| compound | symmetry | system | method | volume [Å³ per atom] | experiment |
|---|---|---|---|---|---|
| Cs2 Ge1 Hg1 Se4 | I-4, No. 82 | - | DFT (LDA) | 32 | - |
| In2 K1 Se4 Ta1 | I-42m, No. 121 | - | DFT (PBEsol) | 29 | - |
| Rb3InP2 | Ibam | - | DFT (PBEsol) | 34 | - |
| delta-HfN | - | -0.8% [111] uniaxial strain | CHGNet 0.3.0 (machine-learned potential) | 12 | unstrained HfN (Fm-3m): volume 11.53 Å³/atom (diffraction) |